Computed values

| Compound | Symmetry | observed | Method | Average volume per atom [A^3/atom] |
|---|---|---|---|---|
| CoIrTi4 | P4/mmm | - | DFT-r2SCAN | 15 |
| KN3 (potassium azide) | R-3m | KN3 (I4/mcm): volume = 16.62 Å³/atom (diffraction) | DFT-PBEsol | 20 |
| Co3Si2Ge | P-3m1 | - | WC | 11 |
| BaH4O2Br2 | C2/c | - | r2SCAN+D3(BJ)-ATM | 16 |